When YZr2N3 (P4/nmm) is calculated with r2SCAN meta-GGA, the formation energy is -1.92 eV/atom.
When monoclinic Be₂ZnTe₃ (Cc) is calculated with r2SCAN meta-GGA, the compression modulus is 56 GPa.
We ran HSE06 hybrid DFT on cubic CrTl₂LiF₆ (Fm3̄m) and found that its theoretical E_g (direct) is 4.49 eV.
When Ca2PtZn2P3 (P63/mmc) is calculated with r2SCAN meta-GGA, the formation energy is -0.99 eV/atom.
We ran r2SCAN meta-GGA on cubic SnTe (P2₁3) and found that its density is 5.94 g/cm^3, its energy above the lowest-energy combination of other phases is 29 meV per atom and its cohesive energy (E_coh) is 3.00 eV/atom. As measured, SnTe (Fm-3m) has a cohesive energy of 568 kJ/mol (heats of formation). As measured, SnTe (cubic, Fm-3m) has a density of 6.45 g/cm³.
We ran r2SCAN meta-GGA on a tetragonal Pd₂RbP₂(001) slab (P4/mmm) and found that its surface energy per unit area is 0.31 J/m^2.
When rhombohedral BeLiP (R3m) (bands: hse06, direction: fastest, kelvin: 300, field: 100, length: 50, deformation: 0.79) is calculated with ensemble Monte Carlo (on r2SCAN's valleys corrected by HSE06, with an input set by hand) (remark: with an input chosen by hand), the electron v_d,max is 1.66 10⁷ cm/s, the electric field to reach 90% of the maximum electron drift velocity is 130 kV/cm, the (v_peak − v_d(2E_peak))/v_peak for electrons is 14 %, the electron drift velocity v_d at E = 100 kV/cm is 1.38 10⁷ cm/s, the ensemble-averaged electron energy at a field strength of 100 kV/cm is 0.085 eV and the electron v_avg from x = 0 to 50 nm under an applied field of 100 kV/cm is 1.32 10⁷ cm/s.
We ran r2SCAN meta-GGA on GaSiCN (I212121) and found that its formation energy is -0.49 eV/atom.
When scheelite ZrGeO₄ is calculated with r2SCAN, quasi-harmonic to first order, the r2SCAN-calculated average linear thermal expansivity at T = 300 K is 4.8 ppm/°C, the mean α_L (r²SCAN, 300–1000 K) is 6.2 ppm/°C, the mode-averaged Grüneisen parameter at 300 K calculated with the r²SCAN functional is 1.13 and the α_V B_T (300 K, r²SCAN) is 3.18 MPa/K.
When cubic NiS (Pm3̄m) is calculated with a learned potential, at 300 K with vibrations, on a structure that the potential relaxed and DFT didn't, the finite-temperature volume V at 300 K (MLIP, vibrations included) is 14.50 A^3/atom. In experiments on NiS (R3m), the volume is 14.02 Å³/atom (diffraction).
When rhombohedral Zr₄AsN₄Br₂ (R3̄m) is calculated with r2SCAN+D4, the V/N is 17.3 A^3/atom.
We ran HSE06 hybrid DFT on tetragonal Ti₃Bi₂La₂O₁₂ (I4/mmm) (remark: without LO-TO splitting) and found that its highest optical phonon frequency at Γ is 871 cm-1.
We ran isotropic Eliashberg theory in r2SCAN on LiIn4Se5 (I4/m) and found that its T_c (isotropic Migdal–Eliashberg) is 5.0 K.
We ran r2SCAN meta-GGA on orthorhombic Ti₂BN (Cmcm) and found that its density is 4.96 g/cm^3, its energy above the lowest-energy combination of other phases is 19 meV per atom, its cohesive energy (E_coh) is 6.53 eV/atom and its DOS at the Fermi level is 0.34 per eV per atom.
When RaMnO3 (P63/mmc) is calculated with r2SCAN meta-GGA, the maximum atomic magnetic moment μ_max is 2.40 μB, the volume magnetization μ_0M is 0.00 T and the E(lowest non-FM order) − E(FM) is -155 meV per magnetic atom.
When orthorhombic BiLa₃O₇ (Cmcm) is calculated with HSE06 hybrid DFT, the magnetization M is 0.00 μB/atom.
We ran r2SCAN meta-GGA on tetragonal Mo₄Nb₈Cr₂O₇ (P4/mmm) and found that its elastic shear modulus is 113 GPa and its modulus of elasticity in tension is 295 GPa.
When orthorhombic ordered InTe₀.₅S₂.₅ (Pnma) (carriers: electrons) is calculated with HSE06 with spin-orbit coupling where it matters, at 300 K, the electron density-of-states effective mass (HSE06) is 1.29 m₀.
When tetragonal As₂TeO₈ (P4₁) is calculated with r2SCAN+rVV10, the magnetization M is 0.00 μB/atom.
When monoclinic Nb₄Cu₂O₁₁ (Cc) is calculated with r2SCAN+U, the V/N is 12.4 A^3/atom.
When TlAuSe (Pbca) (temperature: 300) is calculated with Boltzmann equation in PET-MAD, on a structure that the potential relaxed and DFT didn't, the κ_C/(κ_P + κ_C) at 300 K (phonon BTE, ML potential) is 34.00 %, the relative weight of the four-phonon channel in the scattering of phonons that carry heat, from MLIP-based Boltzmann transport at 300 K is 25.0 %, the Λ_50 at 300 K (phonon BTE, MLIP) is 1.5 nm, the lattice contribution to the a-axis thermal conductivity at 300 K (MLFF + BTE) is 0.18 W/mK, the phononic thermal conductivity κ_ph parallel to the crystallographic b axis at 300 K from the BTE with a machine learning potential (MLP) is 0.20 W/mK and the lattice thermal conductivity along the c axis at 300 K (BTE, MLIP) is 0.63 W/mK.
When orthorhombic Ni₂TaTeSe (Pnma) is calculated with r2SCAN meta-GGA, the Drude plasma frequency calculated with r2SCAN is 2.89 eV, the r2SCAN square-wire resistivity ρ (w = 8 nm, T = 300 K) is 54.8 uOhm cm, the r2SCAN electron-phonon resistivity at 77 K in the Ziman approximation is 13.83 uOhm cm, the τ_Drude (300 K, r2SCAN) is 8.0 fs, the temperature coefficient of the phonon-limited resistivity at 300 K in r2SCAN is 0.351 % per K and the ratio of the largest to the smallest principal resistivity is 47.32.
We ran an independent-particle absorption spectrum (r2SCAN, shifted to HSE06's gap) on monoclinic WSc₂O₆ (P2/c) (gap: HSE06, wavelength: 589, thickness: 500) and found that its theoretical energy of the absorption threshold above the fundamental gap is 0.07 eV, its real part of the complex refractive index at 589 nm is 2.28 and its birefringence Δn at 589 nm is 0.104.
We ran r2SCAN's bands fitted to HSE06's (with spin-orbit coupling) on tetragonal B₂CS (I4̄2d) and found that its bandgap of the input band structure (HSE06 with SOC) is 2.20 eV.